DFT results

## WC-type niobium nitride in P-6m2, No. 187
PBE results
lattice constant a: 2.954 Å
lattice constant c: 2.875 Å
density: 8.169 g/cm³
mean distance to the nearest neighbour: 2.231 Å
expt.: a = 2.94, c = 2.79 Å (diffraction); NbN (δ, cubic, B1 (rock-salt), Fm-3m): density 8.47 g/cm³ (calculated from X-ray lattice constants)

## KInHf2O6 in P4/mmm, No. 123, at 2.5 GPa
r2SCAN results
lattice constant a: 4.046 Å
lattice constant c: 8.058 Å
density: 7.641 g/cm³
mean distance to the nearest neighbour: 2.168 Å
shortest distance from In to its first shell of neighbours: 2.638 Å
longest distance from In to its first shell of neighbours: 2.861 Å

## CoFe in Cmmm, No. 65, +0.75% uniaxial strain along [001]
rSCAN results
net moment: 2.3 μB per atom
expt.: unstrained CoFe (Pm-3m): saturation moment per atom 2.5 μB (0 K)

## MgZn2O3 in I-4m2, No. 119, -1.2% biaxial strain in the (001) plane
HSE06 results
calculated smallest direct gap: 3.170 eV
expt.: MgZn2O3 (alloy, P63mc): band gap 3.99 eV (film, optical transmission)